Computed values

As1 Dy1 O1 Zn1 (P6_3mc, no. 186); HSE06 (remark: 4f moments left out); total magnetic moment per atom: 0.00 Bohr magnetons per atom
Na3Fe4O8 (P-1); r2SCAN+U+rVV10 (remark: the magnetic order is undecided); total magnetic moment per atom: 0.60 Bohr magnetons per atom
La10 O3 Si8 (P6/mmm, no. 191); r²SCAN; total magnetic moment per atom: 0.00 Bohr magnetons per atom
Fe3 Pt1 (P6_3/mmc, no. 194); r²SCAN; total magnetic moment per atom: 2.36 Bohr magnetons per atom; vs experimental value: Fe0.75Pt0.25 (Pm-3m): saturation moment per atom 2.15 μB
As1 Ga1 O3 (R-3, no. 148); r2SCAN+rVV10; total magnetic moment per atom: 0.00 Bohr magnetons per atom
FeW4(N3)23NF (P1); r2SCAN+rVV10; total magnetic moment per atom: 0.00 Bohr magnetons per atom
Ge1 Li2 Mg1 Se4 (I-42m, no. 121); r2SCAN+rVV10; total magnetic moment per atom: 0.00 Bohr magnetons per atom
S8 Ta12 Tl1 (C2, no. 5); r²SCAN; total magnetic moment per atom: 0.00 Bohr magnetons per atom
K3 N8 Ta4 (P-4, no. 81); r²SCAN (remark: the magnetic order is undecided); total magnetic moment per atom: 0.07 Bohr magnetons per atom
Cl1 I2 La1 (P2_1/m, no. 11); r2SCAN+rVV10; total magnetic moment per atom: 0.00 Bohr magnetons per atom
KMoO3(OH) (P43); r²SCAN; total magnetic moment per atom: 0.00 Bohr magnetons per atom
Cu1 Ni7 Si4 (P-62m, no. 189); r²SCAN; total magnetic moment per atom: 0.00 Bohr magnetons per atom